Within PBEsol+D3(BJ), lanthanum trihydride (P6_3/mmc) is found to have a volume per atom of 11.5 Å³ per atom.
Within r²SCAN, cesium tetrafluoroargentate(III) (P4/mmm) is found to have a volume per atom of 18.6 Å³ per atom.
HgAl2Po4 (I-4) (+3% biaxial strain parallel to (001)) was studied in GAM, where its volume per atom equals 40.9 Å³ per atom.
Within PET-OMat-S (machine-learned potential), MoAsO5 (C2/c) (under an applied pressure of 4 GPa) is found to have a volume per atom of 12.9 Å³ per atom.
Within r²SCAN, SRO (I4/mcm) (under an applied pressure of 3 GPa) is found to have a volume per atom of 12.0 Å³ per atom. Measurements on SrRuO3 (Pnma) at ambient pressure find a volume of 12.08 Å³/atom (diffraction).
TaNbMo8 (P4/m) (-0.5% biaxial strain parallel to (100)) was studied in GGA-PBEsol, where its volume per atom equals 15.6 Å³ per atom.
Ba3ZrTi2O9 (Amm2) (at 12 GPa) was studied in r²SCAN, where its volume per atom equals 12.7 Å³ per atom.
Within GAM, Ti3TaCd2C2 (P3m1) is found to have a volume per atom of 15.3 Å³ per atom.
W2Ru3IrCo2 (Pmm2) was studied in SevenNet-0 (machine-learned potential), where its volume per atom equals 13.8 Å³ per atom.
Within SOGGA, Ba4RhAu (C2/m) is found to have a volume per atom of 42.3 Å³ per atom.
ScZr2Au3Al3 (Amm2) (-1% biaxial strain in the (001) plane) was studied in MACE-MPA-0 (machine-learned potential), where its volume per atom equals 18.6 Å³ per atom.
Ca2HfTiO6 (I4/m) was studied in HSE, where its volume per atom equals 12.0 Å³ per atom.